DFT results

- RuNi in P4/mmm, +3% [100] uniaxial strain: PET-OMat-S (machine-learned potential) (remark: without LO-TO splitting) top optical phonon 228 cm⁻¹
- GaAlNP in P3m1, at 3 GPa: GGA-PBEsol (remark: without LO-TO splitting) top optical phonon 699 cm⁻¹
- HfTaCo6Al4 in Pmm2: PET-OMat-S (machine-learned potential) (remark: without LO-TO splitting) top optical phonon 349 cm⁻¹
- SiGe in I-4m2: WC (remark: without LO-TO splitting) top optical phonon 470 cm⁻¹ [experiment: Si0.5Ge0.5 (diamond-type random alloy, Fd-3m): highest zone-centre phonon = 490 cm⁻¹ (film, 300 K, Raman scattering)]